Calculated properties

formula & space group & case & theory & remark & volume [Å³ per atom] & experiment \\
\hline
Rh$_{2}$ZrHfSb$_{2}$ & R3m & - & LDA & - & 19.8 & - \\
Al$_{2}$IrRhBa & I-4m2 & - & LDA & - & 19.7 & - \\
Ba3Al2MoO9 & P-3m1 & - & PET-OMAD-S (machine-learned potential) & - & 12.2 & - \\
In4Sb3Se & I-42m & - & r2SCAN & - & 35.1 & - \\
HfSeTe & P3m1 & +3% biaxial strain in the (0001) plane & HSE06+D3(BJ) & - & 27.2 & - \\
Sc$_{2}$Y$_{2}$Se$_{3}$S & Pm & (001) biaxial strain, ε = -3% & HSE06 & - & 20.6 & - \\
Ba2RhNbO6 & Fm-3m & - & r2SCAN & - & 13.3 & - \\
GaAl$_{3}$Ti$_{2}$Lu & Fmm2 & - & r2SCAN & - & 17.6 & - \\
Pb$_{2}$SSe & P-4m2 & - & rSCAN & - & 37.8 & - \\
CuScO$_{2}$ & P-42$_{1}$m & - & r2SCAN & - & 10.9 & CuScO2 (P63/mmc): volume 12.78 Å³/atom (200 K, diffraction) \\
AgCaGe & P6$_{3}$/mmc & - & r2SCAN & - & 21.8 & - \\
La$_{3}$P$_{2}$S & P-3m1 & - & PBEsol & - & 26.0 & - \\
InCo$_{7}$ & Fm-3m & - & LDA & - & 11.0 & - \\
Nb3Te2 & I4/mmm & -2% biaxial strain in the (001) plane & rVV10 & - & 22.7 & - \\
Ge$_{4}$Se$_{3}$S & Cm & - & r2SCAN & - & 28.6 & - \\
In2As & P63/mmc & - & TM & - & 22.7 & - \\
Ni$_{4}$CoMn & Pmm2 & at a pressure of 10 GPa & r2SCAN & - & 10.6 & - \\
V$_{4}$C$_{2}$As$_{3}$P & Pm & - & r2SCAN+D3(BJ) & - & 14.3 & - \\
GaY$_{2}$Sc$_{3}$N$_{6}$ & P3m1 & - & r2SCAN+D3(BJ) & - & 14.3 & - \\
Mn$_{5}$Si & R32 & - & r2SCAN & doubtful & 13.9 & - \\
InRhIrZr & I-4m2 & - & LDA & - & 16.4 & - \\
RuLaSrBaO$_{6}$ & R3 & +1.5% strain applied along the [11-20] axis & MACE-MPA-0 (machine-learned potential) & not the ground state & 15.7 & - \\
AlNi$_{2}$Pd & P4/mmm & - & PET-OMat-S (machine-learned potential) & - & 12.5 & - \\
Ni$_{8}$MoCr & P4/m & - & LDA & - & 10.5 & - \\